Simulation summary

[DFT-LDA] diamond cubic Sn: N(E) within ~0.2 eV of E_F = 0.064 states/eV per atom
[r2SCAN+rVV10] As2 Se4 Sn1 in R3̄m, no. 166: electron band mass = 0.16 m0
[mBEEF] Al1 Ca1 Cu1 in I4/mmm, no. 139: computed band gap = 0.00 eV
[DFT (r2SCAN)] Au1 Pd4 Sc1 in F4̄3m, no. 216: ΔE_f = -0.49 eV atom⁻¹
[r2SCAN+D3(BJ)] S2 Se1 Y2 in Immm, no. 71: computed band gap = 2.19 eV
[PET-OMAD-S (machine-learned potential)] Hg1 Mg3 Te4 in P4̄3m, no. 215, at 4 GPa: volume = 30.7 Å3/atom
[hybrid DFT (HSE06)] SnSi3O8 in Pmmm, on the lattice of GeSi3O8: computed band gap = 6.39 eV
[DFT-LDA] Ga1 Sc3 in Pm3̄m, no. 221: volume = 19.3 Å3/atom
[DFT (r2SCAN)] B1 Co3 Zr1 in Pm3̄m, no. 221: ΔE_f = -0.28 eV atom⁻¹
[DFT (r2SCAN)] Sc2GaAl2N5 in R3m: ΔE_f = -1.41 eV atom⁻¹
[DSH] rock-salt SrSe in Fm-3m, -3.6% biaxial strain in the (001) plane: computed lowest direct bandgap = 4.125 eV; vs expt.: unstrained SrSe (NaCl type, Fm-3m): smallest direct gap = 4.47 eV (single crystal, 2 K, direct gap at X point)
[DFT (r2SCAN)] Mg1 Pt2 Si2 in C2/m, no. 12: ΔE_f = -0.73 eV atom⁻¹
[HSE06+D3] S3 Se5 in P1, no. 1, at 2 GPa: min. optical phonon freq. at Γ (imag. as negative) = 34.10 1/cm
[DFT (r2SCAN)] B1 AgBr: G_VRH = 10.14 GPa, Young's modulus E in the Hill approximation = 28.33 GPa, elastic tensor component C11 = 66.86 GPa, elastic tensor component C12 = 35.53 GPa, elastic tensor component C44 = 7.52 GPa, Voigt-Reuss-Hill Poisson ratio ν_VRH = 0.397; vs expt.: shear modulus = 8.78 GPa (rock salt, single crystal, 300 K, Hill average of measured single-crystal constants, ultrasonic pulse), Young's modulus = 24.7 GPa, C11 = 56.3 GPa (bromyrite, single crystal, 299 K), C12 = 32.8 GPa (cubic, single crystal, 298 K), C44 = 7.2 GPa (bromyrite, single crystal, 299 K), Poisson's ratio = 0.398 (rock salt, 298 K, Hill average of single-crystal constants, ultrasonic pulse)
[DFT (r2SCAN)] Mg3NSb in Pm-3m, +1.6% biaxial strain in the (001) plane: ρ_calc = 4.148 g/cm^3, mean nearest-neighbour distance = 2.357 Å, shortest Sb nearest-neighbour distance = 3.079 Å, distance from antimony to the furthest atom in its first coordination sphere = 3.118 Å, ε_zz (z normal to the (001) plane) = -0.970 %
[HSEsol] Ga2 Se2 Te1 in I4₁md, no. 109, -3% uniaxial strain along [001], other dimensions held: computed band gap = 2.44 eV
[DFT-LDA] Ag1 Cu1 Hg1 Se2 Sn1 Te2 in C2, no. 5, +1.6% biaxial strain in the (010) plane: N(E) within ~0.2 eV of E_F = 0.105 states/eV per atom
[DFT (r2SCAN)] As2 Na4 Zn1 in R3̄m, no. 166: ΔE_f = -0.55 eV atom⁻¹
[DFT (r2SCAN)] Cd1 Li1 Rb1 Se2 in I4̄m2, no. 119: electron band mass = 0.21 m0
[MACE-MPA-0 (machine-learned potential)] Si2 Ta1 W2 Zr1 in Fmm2, no. 42: bulk modulus K = 229 GPa
[DFT (r2SCAN)] Ag1 Pt1 Ti1 in I4mm, no. 107: N(E) within ~0.2 eV of E_F = 0.466 states/eV per atom, mean carrier speed at the Fermi energy = 3.839 10⁵ m/s
[OFR2] Cu2 Ge2 Zr1 in I4/mmm, no. 139: N(E) within ~0.2 eV of E_F = 0.335 states/eV per atom
[HISS] AlB2As2Sb in P3m1: volume = 17.9 Å3/atom
[PET-OMat-S (machine-learned potential)] Ba2 In1 Si3 in Cm, no. 8: G_VRH = 18.50 GPa, Young's modulus E in the Hill approximation = 46.49 GPa, Voigt-Reuss-Hill Poisson ratio ν_VRH = 0.256, speed of sound (longitudinal, polycrystalline) = 3.530 km/s, polycrystalline shear wave velocity = 2.021 km/s, Θ_D (elastic) = 217.7 K
[DFT (PBEsol)] Al in Fm-3m (remark: doubtful): N(E) within ~0.4 eV of E_F = 0.374 states/eV per atom, G_VRH = 30.48 GPa, Young's modulus E in the Hill approximation = 81.32 GPa, elastic tensor component C11 = 108.0 GPa, elastic tensor component C12 = 68.45 GPa, Voigt-Reuss-Hill Poisson ratio ν_VRH = 0.334; vs expt.: shear modulus = 26.1 GPa (fcc, polycrystal), Young's modulus = 70.6 GPa, C11 = 108.2 GPa (fcc), C12 = 62.2 GPa (single crystal, 293 K, isothermal), Poisson's ratio = 0.345 (fcc)
[DFT (r2SCAN)] Cu2Al2STe3 in C2: volume = 24.9 Å3/atom
[DFT-LDA] Al2AsSb in R3m (remark: without LO-TO splitting): highest optical phonon frequency at Γ = 361 1/cm
[mBEEF] Al1 Ba2 Zn1 in P4/mmm, no. 123: computed band gap = 0.00 eV
[hybrid DFT (HSE06)] F1 N1 Th1 in R3̄m, no. 166, +2.25% biaxial strain in the (0001) plane: computed lowest direct bandgap = 3.307 eV, strain energy = 13.00 meV/atom, average of the two in-plane principal stresses (tension taken as positive) = 5.700 GPa; vs expt.: unstrained F1 N1 Th1 (R-3m): band gap = 3.0 eV (approximate experimental value)
[PET-OMAD-S (machine-learned potential)] chalcopyrite MgSnAs2 in I-42d: bulk modulus K = 49 GPa
[SevenNet-l3i5 (machine-learned potential)] BaMoAsO6 in P312: min. optical phonon freq. at Γ (imag. as negative) = 55.61 1/cm
[DFT (r2SCAN)] Ni1 Ta1 in Cmcm, no. 63: min. optical phonon freq. at Γ (imag. as negative) = 114.2 1/cm